{"compound": "cesium copper telluride (CsCuTe₂)", "space_group": "Pmmm", "method": "r²SCAN", "calculated band gap [eV]": 0.0}
{"compound": "Ti2CoB2", "space_group": "P4/mbm", "method": "r²SCAN", "maximum atomic magnetic moment μ_max [Bohr magnetons]": 1.30, "magnetisation μ0M [T]": 0.26, "abs((N_↑ − N_↓)/(N_↑ + N_↓)) at EF [%]": 51, "energy change from FM to the most stable non-FM ordering [meV per magnetic atom]": 5}
{"compound": "Zr-In compound ZrIn₃", "space_group": "I4/mmm", "method": "r²SCAN", "calculated density [g/cm^3]": 8.08, "energy relative to competing phases [meV/atom]": -17, "atomisation energy per atom [eV atom⁻¹]": 3.56, "Fermi-level density of states [per eV per atom]": 0.32}
{"compound": "Ga(SO4)F", "space_group": "C2/c", "method": "r2SCAN+rVV10", "cell volume per atom [Å³/atom]": 11}
{"compound": "GdRh3B2", "space_group": "P6/mmm", "method": "r²SCAN", "cell volume per atom [Å³/atom]": 13, "measured": "volume = 13.11 Å³/atom (diffraction)"}
{"compound": "Gd-Fe-Ir compound GdFeIr", "space_group": "Imma", "method": "GGA-PBE", "cell volume per atom [Å³/atom]": 17}
{"compound": "molybdenum beryllium boride (MoBeB)", "space_group": "I4₁md", "method": "r²SCAN", "shear modulus G [GPa]": 194.9, "tensile modulus [GPa]": 468}
{"compound": "Cu3Au-type Ir₃Zr", "method": "r²SCAN", "cell volume per atom [Å³/atom]": 15, "measured": "volume = 15.33 Å³/atom (diffraction)"}